First-principles data

HSE06@PBE predicts that Ba2PbSn3O9 (P4/mmm, tetragonal) (+3.6% shear, axes [100] and [001]) has a computed smallest direct gap of 2.819 eV.
HSE06 gives B20 ruthenium monosilicide a computed smallest direct gap of 0.862 eV. Experimentally, RuSi (P213) has a band gap of 0.26 eV (electrical transport).
HSE06@PBE gives germanium carbide (P6_3/mmc, hexagonal) a computed smallest direct gap of 1.861 eV.
GW (G0W0@PBE) gives cubic lanthanum aluminate (Pm-3m, cubic) (uniaxial strain ε = +3% along [110]) a computed smallest direct gap of 4.569 eV. Measurements on unstrained LaAlO3 (R-3c) find a band gap of 5.6 eV (single crystal, optical measurement).
HSE06@PBE predicts that GeSiO4 (P-421m) (+1.2% biaxial strain in the (001) plane) has a computed smallest direct gap of 4.817 eV.
PBEsol predicts that tetragonal perovskite potassium niobate (+2% uniaxial deformation along [100], cell otherwise fixed) has a computed smallest direct gap of 2.332 eV.
HSE06 predicts that Pb3ZrTi2O9 (P4mm, tetragonal) has a computed smallest direct gap of 3.351 eV.
PBE+D3 predicts that zincblende aluminum arsenide (F-43m, cubic) (biaxial ε_∥ = -2%, (001) plane) has a computed smallest direct gap of 2.088 eV. In the lab, unstrained AlAs (zincblende, F-43m) shows a smallest direct gap of 3.1 eV (low temperature).
LDA gives magnesium hafnate (P4mm, tetragonal) (with the lattice vectors of MgTiO3) a computed smallest direct gap of 2.325 eV.
PW91 gives a 2D form of tin selenide (under an in-plane biaxial strain of -2%) a computed smallest direct gap of 0.853 eV.
RPBE gives Ga2AlP3 (Cmc2_1, orthorhombic) (Cmc21-type order, 44% pairs of dissimilar atoms) a computed smallest direct gap of 1.765 eV.
r2SCAN predicts that Al3P2Sb (P3m1, trigonal) has a computed smallest direct gap of 1.151 eV.